formula	space group	system	measured	theory	remark	average volume per atom [A^3/atom]
face-centered cubic copper	-	-3% biaxial strain in the (110) plane	unstrained Cu (Fm-3m): volume 11.81 Å³/atom (diffraction)	PET-OMAD-S (machine-learned potential)	-	11.0
K3Sb2Cl9	P321	-	-	DFT (LDA)	-	28.9
CZTSe (Cu2ZnSnSe4)	I-42m	-1.6% uniaxial strain along [100]	unstrained Cu2ZnSnSe4 (I-42m): volume 22.93 Å³/atom (diffraction)	DFT-r2SCAN	-	23.0
CaNi2Ag	I41/amd	-	-	DFT-PBE	-	18.1
Ti3V3Al2C4	P3m1	-	-	PET-OMAD-S (machine-learned potential)	-	11.5
Cu2FCl	P4/mmm	-	-	DFT (LDA)	-	12.8
TaVN2	Amm2	-	-	DFT-PBE	-	9.9
indium monoselenide (InSe)	I4/mcm	-	-	DFT-PBE	-	29.1
SrSi2	P4332	-	volume 23.04 Å³/atom (diffraction)	DFT-PBE	-	23.6
Re2Se3Te	P3m1	at 4 GPa	-	rev-vdW-DF2	-	19.6
BaSrZr2O6	Amm2	-	-	DFT-PBEsol	-	14.3
zirconium dioxide (ZrO2)	P4_2/nmc	-0.5% uniaxial strain along [001]	unstrained ZrO2 (P42/nmc): volume 11.16 Å³/atom (diffraction)	PET-MAD-S 1.6 (machine-learned potential)	-	11.3
sodium iron arsenide (NaFeAs)	P4/nmm	+2% uniaxial strain along [001]	-	DFT-PBE	doubtful	17.9
RuCoPtAg	Pmmm	at 4.5 GPa	-	DFT-PBEsol	-	13.7
beta-quartz silica	-	+3% biaxial strain in the (0001) plane	unstrained SiO2 (P6222): volume 13.23 Å³/atom (diffraction)	non-SCC DFTB (tight binding)	-	13.3
FeNiB2	Imma	+1.5% biaxial strain in the (001) plane	-	SevenNet-l3i5 (machine-learned potential)	-	8.3
cubic perovskite cesium lead triiodide	-	-	CsPbI3 (Pnma): volume 47.46 Å³/atom (295 K, diffraction)	DFT-PBEsol	-	49.1
V4MoCAs4	P3m1	-	-	PET-OMat-S (machine-learned potential)	-	14.1
HfNbN2	Imma	-	-	DFT-PBEsol	-	10.9
Ruddlesden–Popper Ba3Zr2O7	-	-	-	MACE-MPA-0 (machine-learned potential)	-	16.7
VMnAs	P4/nmm	-	volume 14.97 Å³/atom (diffraction)	DFT-PBEsol	doubtful	12.8
Ni2Cu3Al3	C2/m	+1.5% biaxial strain in the (010) plane	-	DFT-r2SCAN	-	12.4
Ba2BiTaO6	Pmm2	-	-	vdW-DF2	-	19.0
IrCo3GeSi3	R3	-	-	SevenNet-l3i5 (machine-learned potential)	-	12.0
Hf2Ti2C3N	R3m	-	-	PET-OMAD-S (machine-learned potential)	-	10.9
Sr2SI2	Ibam	-	-	DFT-PBE	-	40.8
In4Te5S	Cm	-	-	DFT-r2SCAN	-	36.0
IrCo2Ag	P4/mmm	-	-	DFT-PBE	-	13.6
Ca2ZrGeO6	Amm2	-	-	r2SCAN+rVV10	-	12.7
cadmium metavanadate (CdV2O6)	Fm-3m	-	CdV2O6 (C2/m): volume 12.01 Å³/atom (diffraction)	DFT-r2SCAN	-	11.3
beta-Fe2PO5	I4_1/amd	at 5 GPa	Fe2PO5 (I41/amd) at ambient pressure: volume 11.08 Å³/atom (293 K, diffraction)	DFT-PBEsol	-	10.8
Ga2AlSb3	Pm	-	-	DFT-PBEsol	-	28.8